Calculated properties

Ba1 O9 Te4 (C2/c) / r2SCAN+D3 / volume: 16.7 Å³/atom; vs expt.: volume 16.88 Å³/atom (293 K, diffraction)
K$_{2}$AgVS$_{4}$ (potassium silver vanadium sulfide) (Fddd) / r2SCAN+D3 / volume: 25.2 Å³/atom; vs expt.: volume 26.18 Å³/atom (diffraction)
B2 CoAl (Pm-3m) / optB88-vdW / spin moment of Co: 0.00 μB
NdGaO$_{3}$ (neodymium gallium oxide) (Pnma) / HSE06 (remark: 4f levels left out) / theoretical least direct gap: 5.68 eV; vs expt.: smallest direct gap 6.29 eV (generalized ellipsometry)